Computed values

Q: What does PET-OMat-S (machine-learned potential) give for NiSb2O4 [P4_2/mbc, #135] (remark: not the ground state; doubtful: the cell isn't fully relaxed)?
A: The volume is 15.6 Å³ per atom.
Measurements on it find a volume of 14.79 Å³/atom (diffraction).

Q: What does DFT (PBEsol) give for ordered GaAs0.25Sb0.75 [Cm, #8] (at p = 1 GPa)?
A: The volume is 26.7 Å³ per atom.